* rocksaline MgWN2, -1% biaxial strain in the (0001) plane: HSE06 hybrid DFT a 2.871 Å, lattice parameter c 10.58 Å, crystallographic density Dx 10.39 g/cm3, nearest-neighbor distance averaged over all atoms 2.112 Å, shortest Mg nearest-neighbour distance 2.136 Å, longest Mg bond length in the first coordination shell 2.136 Å [experimental value: unstrained MgWN2 (P63/mmc): a = 2.911, c = 10.586 Å (laboratory powder XRD)]